- orthorhombic lead(II,IV) oxide (#55), Se replacing Pb (site 1 of 2), on 1 of 12 sublattice sites: DFT-LDA calculated widest gap near the Fermi level 1.099 eV, calculated gap between filled and empty levels 1.099 eV; vs experimental value: undoped Pb3O4 (P42/mbc): band gap 2.1 eV (powder, optical)
- tetragonal ScPd2Ni (#123): HISS (remark: doubtful: the run may have ended in a false, metastable or unconverged electronic or spin state) density of states within about 0.4 eV of the Fermi level 0.392 states/eV per atom, spin polarisation near the Fermi level -62.18 %, largest spin moment on one atom 0.642 μB
- HfS2 (Fd-3m), neutral Hf vacancy, 24-atom cell: HSE12s (remark: doubtful: the cell, or its vacuum, may be too small for this result) calculated widest gap near the Fermi level 1.861 eV, calculated gap between filled and empty levels 1.861 eV; vs experimental value: undoped HfS2 (P-3m1): band gap 1.96 eV
- orthorhombic Pd6NiIn5 (#71): GGA-PBEsol volume 16.4 Å³/atom
- Sr2Pd3Ge (R-3m), neutral Ge vacancy, 24-atom cell: optB88-vdW density of states within about 0.4 eV of the Fermi level 0.417 states/eV per atom
- tetragonal Ca2ScAg3 (#123), Cd replacing Ag (14-fold site), on 1 of 12 sublattice sites: HISS density of states within about 0.4 eV of the Fermi level 0.586 states/eV per atom
- monoclinic NbSn2PtTe4Se4 (#10): r²SCAN+D3(BJ) mean distance from Te to its 3 nearest neighbours 2.814 Å, mean distance from Se to its 3 nearest neighbours 2.691 Å
- (100)-oriented tetragonal VW4Si3 surface (#140), 9.6 Å thick layer: r²SCAN+SOC calculated band gap 0.00 eV
- rhombohedral TiBi2FeO6 (#146), neutral O vacancy defect (4-fold site), 30-site supercell: HSE mean outward shift of the defect site's first shell of neighbours -0.007 Å, largest shift of a host atom 0.436 Å
- tetragonal beryllium hydride (#122), neutral F in an interstitial position, 48-site supercell, all Δμ = 0 relative to the elemental phases: r²SCAN+D3(BJ) formation energy -2.11 eV
- Fe2P-type Pt2Ge, Mg replacing Ge (site 1 of 2), doped with 16.7% magnesium: AM05 density of states within about 0.4 eV of the Fermi level 0.372 states/eV per atom
- CaZnP (C2/m): WC hole mass (harmonic mean over directions) 1.085 m_e
- tetragonal Ni5GaBi (#123), neutral Bi on the Ni site (12-fold site), 28-site supercell, all Δμ = 0 relative to the elemental phases: SOGGA formation energy 3.28 eV
- triclinic ordered Ge2.5Si2.5C (#1), P replacing Si (site 5 of 5), on 1 of 10 sublattice sites: vdW-DF2 density of states within about 0.4 eV of the Fermi level 0.224 states/eV per atom
- MgRhSb (F-43m), (110) surface, 13.1 Å film: DFT-LDA work function 4.41 eV
- SrAg2Te2 (P-3m1): PET-OMat-S (machine-learned potential) lowest optical phonon at the zone centre (negative if imaginary) 30.94 cm⁻¹
- monoclinic SrCa5Ag6 (#10), neutral Ag vacancy defect (next to 6 Ag, 6 Ca and 2 Sr), 24-site supercell, all Δμ = 0 relative to the elemental phases: r²SCAN+rVV10 formation energy 0.64 eV
- (001)-oriented monoclinic Pt2Ag surface (#11), 8.3 Å thick layer: r²SCAN density of states within about 0.2 eV of the Fermi level 1.004 states/eV per atom
- (110)-oriented monoclinic calcium pyroniobate surface (#12), 10.9 Å thick layer: r²SCAN+rVV10 surface energy 0.91 J/m2
- BaLaZn2Si2 (P-3m1), Cd substituting for Zn, 1 in 8: GGA-PBEsol density of states within about 0.4 eV of the Fermi level 0.532 states/eV per atom
- rhombohedral AuInSn2 (#160): PET-OMAD-S (machine-learned potential) (remark: doubtful: it relaxed to a cell whose proportions differ from the given one's by over 8%) elastic constant C44 11.80 GPa, Poisson's ratio (Hill average) 0.437, longitudinal speed of sound in a polycrystal 2.599 km/s, transverse speed of sound in a polycrystal 0.867 km/s, elastic Debye temperature 99.77 K
- MgHgS2 (Cm), (010) surface, 9.4 Å film: GGA-PBEsol (remark: doubtful: the cell's symmetry or starting geometry may have kept it from a lower structure) ionization energy 5.81 eV
- LaScAl2 (Fm-3m), neutral La-on-Al antisite, 64-atom cell: r²SCAN density of states within about 0.4 eV of the Fermi level 0.495 states/eV per atom
- enargite Cu3AsS4: GGA-PBEsol lattice constant a 7.327 Å, lattice constant b 6.356 Å, lattice constant c 6.081 Å; vs experimental value: a = 7.426, b = 6.452, c = 6.163 Å (diffraction, on the paper's own axes)
- Fe2Co3 (I4/mmm), neutral Fe vacancy, 25-atom cell, Fe-rich: GGA-PBEsol formation energy 1.99 eV
- monoclinic RuNi3SiGe (#6): r²SCAN density 8.788 g/cm³, mean distance to the nearest neighbour 2.309 Å, lattice constant a 5.600 Å, lattice constant b 3.650 Å, lattice constant c 6.986 Å, β of the conventional cell 90.07 °
- Ba2Zn, (110) film, thickness ≈ 12 Å: r²SCAN density of states within about 0.2 eV of the Fermi level 0.964 states/eV per atom
- monoclinic Ag2CdGeSe3Te (#8): HSE formation energy -0.36 eV/atom
- hexagonal Fe6Ga2B (#189): HISS calculated band gap 0.00 eV
- tetragonal germanium phosphide, neutral Ge vacancy defect, 32-site supercell: HISS density of states within about 0.4 eV of the Fermi level 0.201 states/eV per atom
- (110)-oriented orthorhombic ordered PbSe0.5Te0.5 surface (#31), 12.6 Å thick layer: MS2 ionization energy 4.67 eV
- (101)-oriented tetragonal ThCuPO surface (#129), 10.5 Å thick layer: HSE calculated band gap 0.00 eV